Calculated properties

At the PBEsol level, wurtzite SiC (under 1.5 GPa pressure) shows a volume of 10.3 Å³/atom. When SiC (P63mc) at ambient pressure is measured, the volume is 10.34 Å³/atom (diffraction).

According to PBEsol, ordered Ge₀.₅Si₀.₅C [P4̄m2, #115] (uniaxially strained by +0.5% along [001]) has a bulk modulus of 202 GPa.